Calculated properties

compound	space group	system	method	remark	result	experiment
LiRu3Si2	P6/mmm	-	PW91	-	near-Fermi-level density of states (DOS, window half-width ≈ 0.2 eV) 1.055 states/eV per atom; electron spin polarization in an energy window around EF 4.04 %; highest spin magnetic moment among all atomic sites 0.279 μB	-
platinum palladium silicide (PtPdSi2)	Pmc21	-	DFT (PBE)	-	near-Fermi-level density of states (DOS, window half-width ≈ 0.2 eV) 0.249 states/eV per atom	-
gold	-	-	LAK	doubtful	near-Fermi-level density of states (DOS, window half-width ≈ 0.2 eV) 0.279 states/eV per atom	-
hafnium titanium nitride (HfTiN2)	P4/mmm	+1% biaxial strain parallel to (001)	DFT (PBEsol)	-	near-Fermi-level density of states (DOS, window half-width ≈ 0.2 eV) 0.407 states/eV per atom; average vF 7.425 10⁵ m/s; mean biaxial stress (tension positive) 6.217 GPa	-
hafnium niobium sulfide (HfNbS4)	-	two-dimensional structure, in-plane εxx = εyy = -2%	DFT-LDA	-	near-Fermi-level density of states (DOS, window half-width ≈ 0.2 eV) 0.350 states/eV per atom	-
CuZr	Cmcm	-	DFT (PBE)	-	near-Fermi-level density of states (DOS, window half-width ≈ 0.2 eV) 0.931 states/eV per atom; average vF 2.433 10⁵ m/s	-
palladium monosilicide	F-43m	-	DFT-LDA	-	near-Fermi-level density of states (DOS, window half-width ≈ 0.2 eV) 0.426 states/eV per atom; average vF 9.930 10⁵ m/s; relative energy vs. the P213 polymorph 428.9 meV per atom	-
BiIn3PAs3	Amm2	with the lattice vectors of TlIn3PAs3	PBE+D3(BJ)	-	near-Fermi-level density of states (DOS, window half-width ≈ 0.2 eV) 0.213 states/eV per atom	-
AgIn	P3m1	+0.8% biaxial strain in the (0001) plane	r2SCAN meta-GGA	doubtful: the k-mesh, or the interpolation on it, may be too coarse	near-Fermi-level density of states (DOS, window half-width ≈ 0.2 eV) 0.322 states/eV per atom	-
tin silicide (SnSi7)	P3m1	uniaxial strain ∥ [0001]: +2.4%	GFN1-xTB (tight binding)	-	near-Fermi-level density of states (DOS, window half-width ≈ 0.2 eV) 0.157 states/eV per atom; strain energy Es 5.941 meV per atom; σ_uniaxial (tensile > 0) 3.143 GPa	-
Ba2OsAlSe6	Fm-3m	-	DFT-LDA	-	near-Fermi-level density of states (DOS, window half-width ≈ 0.2 eV) 1.011 states/eV per atom	-
ruthenium palladium nickel silicide (Ru2PdNiSi4)	Pm	-	DFT (PBEsol)	-	near-Fermi-level density of states (DOS, window half-width ≈ 0.2 eV) 0.329 states/eV per atom	-
Pt-Bi compound Pt2Bi	P4/nmm	-0.5% biaxial strain parallel to (100)	DFT (PBE)	-	near-Fermi-level density of states (DOS, window half-width ≈ 0.2 eV) 0.498 states/eV per atom; strain energy Es 0.126 meV per atom; mean biaxial stress (tension positive) -0.234 GPa	-
strontium calcium aluminum oxide (SrCaAl2O6)	P4/mmm	ε = +1.5% along [001], all other strain components zero	r2SCAN meta-GGA	-	near-Fermi-level density of states (DOS, window half-width ≈ 0.2 eV) 0.614 states/eV per atom	-
cobalt platinum silicide (Co3PtSi4)	R3	-	DFT (PBE)	-	near-Fermi-level density of states (DOS, window half-width ≈ 0.2 eV) 0.430 states/eV per atom	-
L12 MgAg3	Pm-3m	-	DFT (PBEsol)	-	near-Fermi-level density of states (DOS, window half-width ≈ 0.2 eV) 0.283 states/eV per atom; average vF 12.68 10⁵ m/s; shear modulus (VRH average) 32.74 GPa; isotropic Young's modulus in the Voigt–Reuss–Hill (VRH) scheme 88.15 GPa; elastic constant C11 117.8 GPa; elastic constant C12 84.35 GPa	-
zirconium vanadium sulfide (ZrVS4)	-	two-dimensional structure	DFT (PBE)	-	near-Fermi-level density of states (DOS, window half-width ≈ 0.2 eV) 0.526 states/eV per atom; electron spin polarization in an energy window around EF 94.34 %; highest spin magnetic moment among all atomic sites 1.025 μB	-
ZrMo3N4	P2/m	-	DFT (PBE)	-	near-Fermi-level density of states (DOS, window half-width ≈ 0.2 eV) 0.456 states/eV per atom	-
chromium vanadium sulfide (CrVS4)	P-6m2	-	PBE+D3(BJ)	-	near-Fermi-level density of states (DOS, window half-width ≈ 0.2 eV) 0.375 states/eV per atom; electron spin polarization in an energy window around EF -20.43 %; highest spin magnetic moment among all atomic sites 0.545 μB	-
Nb-Ag compound NbAg	P4/mmm	-	DFT (PBE)	-	near-Fermi-level density of states (DOS, window half-width ≈ 0.2 eV) 0.931 states/eV per atom; average vF 5.487 10⁵ m/s	-
B2 nickel monosilicide	-	-	DFT (PBE)	-	near-Fermi-level density of states (DOS, window half-width ≈ 0.2 eV) 0.317 states/eV per atom; average vF 6.945 10⁵ m/s	-
L12 AgAu3	Pm-3m	+1% biaxial strain parallel to (001)	BLYP	-	near-Fermi-level density of states (DOS, window half-width ≈ 0.2 eV) 0.300 states/eV per atom; average vF 10.18 10⁵ m/s; strain energy Es 1.005 meV per atom; mean biaxial stress (tension positive) 0.634 GPa	-
elemental silver	-	-	DFT (PBE)	-	near-Fermi-level density of states (DOS, window half-width ≈ 0.2 eV) 0.275 states/eV per atom; average vF 13.94 10⁵ m/s; shear modulus (VRH average) 27.49 GPa; isotropic Young's modulus in the Voigt–Reuss–Hill (VRH) scheme 74.89 GPa; elastic constant C11 110.4 GPa; elastic constant C12 80.74 GPa	shear modulus 29 GPa (polycrystal, cast block, average over directions, torsion), Young's modulus 75.8 GPa (fcc), C11 124 GPa (A1, single crystal, 298 K, adiabatic), C12 92 GPa (cubic, single crystal, 298 K, adiabatic)
PtNi	R-3m	-	DFT (PBE)	-	near-Fermi-level density of states (DOS, window half-width ≈ 0.2 eV) 1.403 states/eV per atom; average vF 3.425 10⁵ m/s; electron spin polarization in an energy window around EF -63.26 %; highest spin magnetic moment among all atomic sites 0.765 μB	Ni0.5Pt0.5 (alloy, Fm-3m): ordered moment 0.28 μB (for Ni, magnetic diffuse neutron scattering)